DFT results

AlNb2C MAX phase [P6_3/mmc, no. 194] was studied in HSE06, where its C33 equals 317.9 GPa, its C44 equals 151.9 GPa, its νH equals 0.225, its aggregate compressional wave velocity VP equals 7.348 km s⁻¹, its polycrystalline transverse sound velocity equals 4.379 km s⁻¹ and its Debye temperature from elastic constants equals 593.1 K. In the lab, it shows a Poisson's ratio of 0.21, a longitudinal speed of sound of 7165 m/s (211 MAX phase), a transverse speed of sound of 4306 m/s (211 MAX phase) and a Debye temperature of 540 K (211 MAX phase, calorimetric). BiLa2As [P4/mmm, no. 123] was studied in PBEsol, where its C33 equals 149.9 GPa, its C44 equals 21.37 GPa, its νH equals 0.261, its aggregate compressional wave velocity VP equals 3.823 km s⁻¹, its polycrystalline transverse sound velocity equals 2.173 km s⁻¹ and its Debye temperature from elastic constants equals 226.7 K. GaAgS2 [P-4m2, no. 115] was studied in vdW-DF-cx, where its C33 equals 102.9 GPa, its C44 equals 18.21 GPa, its νH equals 0.386, its aggregate compressional wave velocity VP equals 4.448 km s⁻¹, its polycrystalline transverse sound velocity equals 1.917 km s⁻¹ and its Debye temperature from elastic constants equals 231.8 K. In the lab, GaAgS2 (I-42d) shows a Poisson's ratio of 0.37 and a Debye temperature of 255 K. Within N12, CuCa2LiO4 [P4/mmm, no. 123] is found to have a C33 of 213.5 GPa, a C44 of 32.27 GPa, a νH of 0.284, an aggregate compressional wave velocity VP of 6.891 km s⁻¹, a polycrystalline transverse sound velocity of 3.787 km s⁻¹ and a Debye temperature from elastic constants of 560.9 K. HfBi2PbO6 [R3, no. 146] (at the lattice parameters of CaBi2HfO6) was studied in PBEsol, where its C33 equals 64.33 GPa, its C44 equals 34.55 GPa and its νH equals 0.402. Within PBEsol, AuFeHfSi2 [I-4m2, no. 119] is found to have a C33 of 315.0 GPa, a C44 of 58.80 GPa, a νH of 0.329, an aggregate compressional wave velocity VP of 5.067 km s⁻¹, a polycrystalline transverse sound velocity of 2.560 km s⁻¹ and a Debye temperature from elastic constants of 348.9 K. Within PBEsol, CoIrNi4Zn2C2 [I4/mmm] is found to have a C33 of 518.8 GPa, a C44 of 73.85 GPa, a νH of 0.328, an aggregate compressional wave velocity VP of 6.020 km s⁻¹, a polycrystalline transverse sound velocity of 3.048 km s⁻¹ and a Debye temperature from elastic constants of 461.3 K. SiGe [P63mc] was studied in r²SCAN, where its C33 equals 193.1 GPa, its C44 equals 55.08 GPa, its νH equals 0.199, its hardness (Vickers, empirical estimate) equals 9.626 GPa, its aggregate compressional wave velocity VP equals 6.570 km s⁻¹ and its polycrystalline transverse sound velocity equals 4.029 km s⁻¹.